Computed values

HISS predicts that CoNi [R-3m] has a mean atomic volume of 12.0 Å³ per atom.
vdW-DF-C09 predicts that NaInSeTe [R3m] has a mean atomic volume of 34.8 Å³ per atom.
PET-OMAD-S (machine-learned potential) predicts that D019 MoIr₃ has a mean atomic volume of 14.2 Å³ per atom. Measurements on MoIr3 (P63/mmc) find a volume of 14.29 Å³/atom (diffraction).
r2SCAN predicts that Y4ScInN6 [Pm] has a mean atomic volume of 13.8 Å³ per atom.
PBEsol predicts that MgHgZn2Se4 [P-4m2] (-1.5% biaxial strain in the (001) plane) has a mean atomic volume of 24.5 Å³ per atom.
r2SCAN+rVV10 gives hexagonal LaCuTe [P6̄m2, no. 187] a mean atomic volume of 24.3 Å³ per atom.
PBEsol predicts that elemental silicon-III (+2.4% uniaxial strain along [111]) has a mean atomic volume of 18.2 Å³ per atom. Experiment gives unstrained Si (Ia-3) a volume of 18.26 Å³/atom (diffraction).
PBEsol gives trigonal InAlP₂ [P3m1, no. 156] (at 4 GPa) a mean atomic volume of 21.7 Å³ per atom.
mBEEF gives hexagonal KBC [P6̄m2, no. 187] a mean atomic volume of 11.7 Å³ per atom.
PBEsol gives Ti2SnO6 [P-31m] a mean atomic volume of 10.7 Å³ per atom.
MACE-MPA-0 (machine-learned potential) predicts that monoclinic NaAl₂S₃I [Cm, no. 8] has a mean atomic volume of 26.9 Å³ per atom.
vdW-DF3-opt1 gives tetragonal TaTi₂Ru₃ [P4/mmm, no. 123] a mean atomic volume of 14.6 Å³ per atom.
LDA predicts that orthorhombic AgCNS (-2% biaxial strain in the (001) plane) has a mean atomic volume of 18.1 Å³ per atom. In the lab, unstrained AgCNS (Pnnm) shows a volume of 20.16 Å³/atom (diffraction).
SevenNet-l3i5 (machine-learned potential) predicts that ScGa3O6 [P-6m2] has a mean atomic volume of 11.3 Å³ per atom.
SevenNet-0 (machine-learned potential) predicts that rhombohedral GeSi₆C [R3m, no. 160] (at 10 GPa) has a mean atomic volume of 16.6 Å³ per atom.
LDA gives monoclinic SnPb₆S₃Te₄ [Cm, no. 8] a mean atomic volume of 29.2 Å³ per atom.
PBEsol predicts that MoRu5Al4 [P4/mmm] has a mean atomic volume of 13.4 Å³ per atom.
HSE06 gives trigonal Y₃As₂Bi [P3̄m1, no. 164] (-1.6% biaxial strain in the (0001) plane) a mean atomic volume of 26.1 Å³ per atom.
OFR2 gives hexagonal silver aluminium oxide (AgAlO₂) [P6₃/mmc, no. 194] (+1% biaxial strain in the (0001) plane) a mean atomic volume of 11.1 Å³ per atom. Experimentally, unstrained AgAlO2 (P63/mmc) has a volume of 11.09 Å³/atom (diffraction).
HSE06 predicts that rhombohedral MgSc₂N [R3̄m, no. 166] has a mean atomic volume of 17.6 Å³ per atom.
HISS predicts that stannite Cu2CdSnS4 [I-42m] has a mean atomic volume of 21.3 Å³ per atom.
WC predicts that trigonal Ni₂AuIn₂ [P3m1, no. 156] has a mean atomic volume of 16.6 Å³ per atom.
rev-vdW-DF2 predicts that Ge3SnC4 [P-6m2] has a mean atomic volume of 16.9 Å³ per atom.
AM05 gives trigonal NaFeO₆Cl [P312, no. 149] a mean atomic volume of 11.3 Å³ per atom.
HSE06 gives rhombohedral MgCdPd₃Si [R3m, no. 160] a mean atomic volume of 16.2 Å³ per atom.
MACE-MPA-0 (machine-learned potential) predicts that cubic HfV₄W [F4̄3m, no. 216] has a mean atomic volume of 15.2 Å³ per atom.
r2SCAN predicts that hexagonal Ti₂RhCuAl₂ [P6̄m2, no. 187] has a mean atomic volume of 14.6 Å³ per atom.
LDA gives orthorhombic PdSn [Cmcm, no. 63] a mean atomic volume of 18.4 Å³ per atom. As measured, PdSn (Pnma) has a volume of 18.74 Å³/atom (diffraction).
r2SCAN gives orthorhombic Pb₂HfTiO₆ [Imm2, no. 44] a mean atomic volume of 14.2 Å³ per atom.
LDA gives tetragonal MgIrZn [I4mm, no. 107] a mean atomic volume of 14.3 Å³ per atom.
r2SCAN+SOC predicts that tetragonal Mg₂ScAu [P4mm, no. 99] has a mean atomic volume of 20.4 Å³ per atom.
HSE06 gives BeCdGeS3O [P1] a mean atomic volume of 18.8 Å³ per atom.